NbAs2 (C2/m), +3% biaxial strain in the (100) plane, other dimensions held
functional: N12
remark: without LO-TO splitting
top optical phonon: 278 cm-1
measured: unstrained NbAs2 (monoclinic, C2/m): highest zone-centre phonon 300 cm⁻¹ (single crystal, 10 K, polarized Raman scattering)